Formula; Symmetry; Case; Theory; Remark; Result; experiment
RuScSi; Pnma; -; GGA-PBEsol; -; "a 6.585 angstrom; cell length b 4.1374 angstrom; lattice parameter c 6.902 angstrom"; a = 6.622, b = 4.1, c = 7.044 Å (orthorhombic Co2P-type (TiNiSi-type), 300 K, powder XRD, on the paper's own axes)
(Y, F) co-substituted perovskite SrTiO3 (1 Y on Ti sites and 1 F on O sites per 8 formula units); -; minimum-energy configuration among those sampled, fully optimized, P1 symmetry, a ≤ b ≤ c in pseudocubic notation; r2SCAN+rVV10; not checked against measurements; "a 3.947 angstrom; b-axis length 3.950 angstrom; lattice parameter c 3.965 angstrom; cell volume divided by the number of formula units 61.83 Å3; mean octahedron–anion–octahedron bond angle 164.0 degrees; maximum lattice angle deviation from 90° 0.2 degrees"; -
wurtzite GaN with Be on 4.17% of the cation sites and Ti on 4.17% of the cation sites; -; stress-free, one quasi-random Ga44Be2Ti2N48 cell; r2SCAN+rVV10; not checked against measurements; "lattice constant a 3.168 angstrom; lattice constant c 5.150 angstrom"; -
wurtzite GaN with Sc on 45.8% of the cation sites; -; stress-free, one quasi-random Ga26Sc22N48 cell; r²SCAN; -; "lattice constant a 3.356 angstrom; lattice constant c 5.187 angstrom"; -